Computed values

Formula & Space group & Case & Theory & Remark & Result & observed \\
\hline
SnPbSSe & Cm & - & HSE06 & - & calculated Eg (direct) 1.330 eV; mh* (harmonic average over directions) 0.380 mₑ & - \\
TaZrLaO6 & P-31c & using the LaTiTaO6 cell parameters & evGW@r2SCAN & - & calculated Eg (direct) 7.170 eV & - \\
ordered In0.5Al0.5As0.25P0.75 & P3m1 & - & HSE06 & - & calculated Eg (direct) 1.805 eV & - \\
AlBiPAs & Cc & - & TASK & doubtful & calculated Eg (direct) 1.276 eV & - \\
SeO2 & Pmc2_1 & - & HSE06+D3 & - & calculated Eg (direct) 5.545 eV & - \\
skippenite (Bi2Se2Te) & - & - & HSE06+D3(BJ) & - & calculated Eg (direct) 1.061 eV & Bi2Se2Te (alloy, R-3m): band gap 0.25 eV (ARPES at 10-80 K) \\
BiIn2SbS6 & Pmn2_1 & - & HSE06 & - & calculated Eg (direct) 2.190 eV & - \\
Al4B2N4AsP & Cm & - & HSEsol & - & calculated Eg (direct) 1.825 eV & - \\